formula, space group, system, theory, calculated VBM–CBM gap [eV], measured
orthorhombic Ba2In2Se5, "Pbca, No. 61", geometry optimized at the r²SCAN+rVV10 level, LC-ωPBE, 6.98, -
CsBi3Se5, Pnma, -, LDA, 0.88, -
orthorhombic BaAg2SnS4, "I222, No. 23", -, HSE06+D3, 1.26, "band gap 1.88 eV (orthorhombic, single crystal)"
hexagonal Zn2Mo3O8, "P63mc, No. 186", -, r²SCAN+D3, 1.92, "band gap 1.75 eV (polar hexagonal A2Mo3O8 (kamiokite type), single crystal, optical transmittance)"